With DFT-LDA, we obtain for NbNi3 [P63/mmc] (remark: doubtful: it includes the strain energy of another functional's geometry) a formation energy of -0.3 eV/atom. When NbNi3 (Pmmn) is measured, the formation enthalpy is -130 kJ/mol (give or take 0.049, by calorimetry). Calculations on FrInS2 [C2/c] with GGA-PBEsol yield a formation energy of -0.9 eV/atom. With HSE06 hybrid DFT, we obtain for Ga2LaRu2 [I4/mmm, tetragonal] a formation energy of -0.6 eV/atom. Calculations on B2KNbO6 [R-3, rhombohedral] with r2SCAN+D3(BJ)-ATM yield a formation energy of -2.7 eV/atom.